Simulation summary

With DFT (PBE), we obtain for PdAu2AgCu2Sn2 (space group Pm) an E_form of -0.12 eV/atom. Calculations on the (010) surface of Al3P2As (space group Imm2) (5.9 Å film) with PBE0@PBE yield a valence band maximum below the vacuum level of 6.16 eV. With DFT-LDA, we obtain for a two-dimensional crystal of alpha-GeSe (layer count 3) a conduction band minimum below the vacuum level of 3.81 eV. Measurements on GeSe (Pnma) find an electron affinity of 4.27 eV (ionisation energy less the band gap). With optB88-vdW, we obtain for a two-dimensional crystal of InGaSe2 (space group P63mc) (thickness 1 layer) (remark: doubtful) a valence band maximum below the vacuum level of 6.26 eV. With rVV10, we obtain for neutral Te_Mo in WMoTe4 (space group P-6m2) (24-atom cell, μi = μi(pure element)) (remark: doubtful) a formation enthalpy of 3.03 eV. With GFN1-xTB (tight binding), we obtain for NbW2Mo3S6Se6 (space group P-62m) a volume of 18.0 Å³/atom. Calculations on a (0001)-oriented surface of InCu3O2 (space group R-3m) (9.7 Å thick film) with PBE+U yield a valence band maximum below the vacuum level of 4.47 eV. Calculations on the (100) surface of W2MoSi6 (space group Fmmm) (6.8 Å film) with DFT (PBE) yield a mean density of states in a window of roughly ±0.2 eV centred on EF of 0.684 states/eV per atom. With DFT (PBEsol), we obtain for PtPdGeSi (space group P21/m) a shortest interatomic contact of 2.410 Å. With DFT (r2SCAN), we obtain for TiCoSi (space group Pnma) a mean density of states in a window of roughly ±0.4 eV centred on EF of 0.714 states/eV per atom. Calculations on Si4GeC3 (space group P-43m) with DFT (PBEsol) (remark: doubtful: it includes the strain energy of another functional's geometry) yield an E_mix (ref. SiGe and SiC, both F-43m) of 391.1 meV atom⁻¹. Calculations on a (10-10)-oriented surface of hexagonal-diamond Ge (H-capped slab of thickness 6.9 Å) with DFT (PBE) yield a calculated Eg of 0.93 eV. Calculations on HfZr2S4Se2 (space group Cm) with PET-OMat-S+D3(BJ) (machine-learned potential) yield a compression modulus of 37 GPa. Calculations on a two-dimensional crystal of ZrSeTe (space group P-3m1) (thickness 1 layer) with PBE+D3(BJ) yield an E_form of -0.99 eV/atom. Calculations on a sheet of WMoS3Se (space group Pm) (1 layer) with PBE+D3(BJ) yield an average nearest-neighbor distance ⟨dNN⟩ of 2.423 Å, a vertical distance between the top and bottom atoms of 3.300 Å, an a of 3.190 Å and a lattice parameter b of 5.516 Å. Calculations on a (11-20)-oriented surface of NaYbS2 (space group R-3m) (7.8 Å thick film) with HSEsol (remark: 4f levels left out) yield a valence band maximum below the vacuum level of 5.82 eV. With DFT (PBEsol), we obtain for a film, in (110) orientation, of MgZnO2 (~8 Å thick ({100} of the parent cubic lattice), outermost Zn replaced by Ge) an average nearest-neighbor distance ⟨dNN⟩ of 2.092 Å, a vertical distance between the top and bottom atoms of 7.300 Å and a dNN between a substituted site and the rest of the film of 2.179 Å. With AM05, we obtain for Cu_Zn (site 1 of 2) in MgZn3O4 (space group Amm2) (substitution level 1/12) a total magnetic moment per cell of 1 μB and a largest atomic spin magnetic moment of 0.542 μB. Calculations on C_N in H4NF Ih (substitution level 1/6) with PBEsol0 (remark: doubtful) yield a calculated max. energy gap near EF of 4.362 eV. With DFT (PBE), we obtain for a (100)-oriented surface of PdPb2Sn2 (space group P2/c) (6.0 Å thick film) an electron work function of 3.94 eV. Calculations on Cd substituting for Zn (site 1 of 2) in Zn2HfSnO6 (space group R3) (1 in 8) with DFT (PBE) yield an a of 5.371 Å, an average distance from the dopant site to its 3 nearest neighbors of 2.184 Å and a relative change in volume per atom of 1.120 %. Calculations on α-NaCoO2 with HSE03 yield a calculated Eg of 3.73 eV. Calculations on ilmenite-type ZnSiO3 (space group R-3) with DFT (PBE) yield an E_form of -2.10 eV/atom. When ZnSiO3 (phase not stated) is measured, the formation enthalpy is -294.6 kcal/mol (298 K). Calculations on CsTlMg2Cl6 (space group P-6m2) with PET-OMAD-S (machine-learned potential) yield an E_form of -1.77 eV/atom.